Computed values

Bi1 In1 Te2(112̄0) slab (R3m), t_film = 13.1 Å | TASK | electron affinity 3.4 eV
La1 Pd2 Y1 (P4/mmm), neutral La vacancy defect, 32-atom host supercell | r²SCAN+rVV10 | density of states within about 0.4 eV of the Fermi level 0.634 states/eV per atom
Nb5Ir7 (Pmm2), Cu substituting for Ir (site 5 of 5), 1 in 14 | PBEsol | substitution energy 1.0 eV
Ag1 Au5 (Cmmm), Pd incorporated on the Ag sublattice, 1-in-6 replacement | r2SCAN | lattice constant a 4.150 Å | lattice constant b 12.48 Å | lattice constant c 4.034 Å | mean distance from the doped site to its 12 nearest neighbours 2.890 Å | change in volume per atom -0.339 %
Ag3 Al7(110) slab (C2/m), t_film = 8.7 Å | vdW-DF-C09 | work function 4.0 eV
Be1 Hg1 Te5 Zn3 (Imm2) | PBEsol | mean electron effective mass 0.08 m_e
Be1 Te2 Zn1, thin (010)-oriented layer, ~8 Å slab cut parallel to {11-20} of the hexagonal parent structure, with Se occupying the outermost Te sites | HISS | electron affinity 2.9 eV
Sr4O3F2 (C2/m), (110) surface, 10.2 Å film | PBEsol | electron affinity 1.5 eV
Co2 Ni1 Ta1 (I4̄m2) | EAM (force field) | volume 12 Å³/atom
Au4 Hf1 V1(101) slab (P4/mmm), t_film = 12.8 Å | LDA | density of states within about 0.2 eV of the Fermi level 0.928 states/eV per atom | spin polarisation near the Fermi level 39.49 % | largest spin moment on one atom 2.316 μB
Ag1 Mg6 Pt5(001) slab (P2/m), t_film = 13.7 Å | PBEsol | density of states within about 0.2 eV of the Fermi level 0.287 states/eV per atom
Al2 As4 B1 In1(112̄0) slab (R3m), t_film = 5.9 Å | LDA | electron affinity 4.6 eV
Y2Au3Zn4Al (C222), Cu substituting for Au (8-fold site), 1 in 9 | HISS | density of states within about 0.4 eV of the Fermi level 0.375 states/eV per atom
La3 Pd12 Ti1 (P4/mmm), Hf incorporated on the La sublattice (site 1 of 2), 1-in-6 replacement | GAM | density of states within about 0.4 eV of the Fermi level 0.273 states/eV per atom
Pt1 Sn1 Y1(101̄0) slab (P6̄2m), t_film = 6.4 Å | r2SCAN | mean distance to the nearest neighbour 2.802 Å | distance between the film's outermost nuclei 4.946 Å | shortest distance between two atoms 2.698 Å
ordered In₀.₈Ga₀.₂As₀.₄Sb₀.₆(100) slab (I4̄m2), t_film = 4.4 Å | r2SCAN | theoretical smallest direct gap 0.617 eV
Br2 Ca1 H2 O2 Pb1 (Cm), Te incorporated on the Br sublattice (site 2 of 2), 1-in-8 replacement | PBEsol | substitution energy 2.9 eV
In3 P1 Si3 Te8 (P1), middle pair | PBEsol+D3(BJ) (remark: doubtful) | net spin moment of the cell 0.444 μB | largest spin moment on one atom 0.025 μB
YRhPtSi2 (Cmme), Zr substituting for Y, 1 in 6 | PET-OMAD-S (machine-learned potential) | substitution energy 0.9 eV
ThZn4 (I4/mmm) | r²SCAN+SOC | volume 18 Å³/atom; vs observed: volume = 18.87 Å³/atom (diffraction)
Ba2Tb2Co4O11 (Pmmm) | PBEsol | lattice constant a 3.731 Å | lattice constant b 7.392 Å | lattice constant c 7.750 Å; vs observed: a = 3.868, b = 7.513, c = 7.814 Å (diffraction, on the paper's own axes)
ordered Sn₀.₆Ge₀.₄ (C2), Sb incorporated on the Sn sublattice (site 1 of 6), 1-in-18 replacement | PBEsol | substitution energy 0.3 eV
Mo6 Se8 Sn1 (R3̄), Ga incorporated on the Sn sublattice, 1-in-4 replacement | HSE06 (remark: doubtful: the cell isn't fully relaxed) | substitution energy 0.1 eV
ZrFe4Al8 (C2/m) | r2SCAN | density of states within about 0.4 eV of the Fermi level 0.442 states/eV per atom | spin polarisation near the Fermi level -23.72 % | largest spin moment on one atom 1.909 μB